Simulation summary

When undoped Li2CO3 (C2/c) is measured, the optical gap is 7.5 eV (roughly, between 7.1 and 7.6 eV by the onset's assumed shape, at 295 K, by reflection electron energy loss spectroscopy). A neutral O vacancy (3-fold site) in zabuyelite (Li2CO3) [C2/c] (36-atom cell) was studied in GGA-PBE, where its theoretical largest eigenvalue gap in the neighborhood of the Fermi level equals 3.392 eV and its theoretical energy gap between occupied and unoccupied states equals 3.392 eV. Within HSE03, a neutral I vacancy defect (v_I) in Mg2AlN2I [I-4m2, tetragonal] (30-atom supercell) (remark: doubtful) is found to have a theoretical largest eigenvalue gap in the neighborhood of the Fermi level of 0.851 eV. Within GGA-PBEsol, an In-on-Ga substitution (In_Ga) in CuAu-ordered GaAlAs2 (substituted fraction x = 1/8) is found to have a theoretical largest eigenvalue gap in the neighborhood of the Fermi level of 0.962 eV and a theoretical energy gap between occupied and unoccupied states of 0.962 eV. A neutral N vacancy (next to 1 In and 5 Sc) in ScInN2 [P4/nmm] (32-atom cell) was studied in GGA-PBEsol, where its theoretical largest eigenvalue gap in the neighborhood of the Fermi level equals 0.248 eV and its theoretical energy gap between occupied and unoccupied states equals 0.000 eV.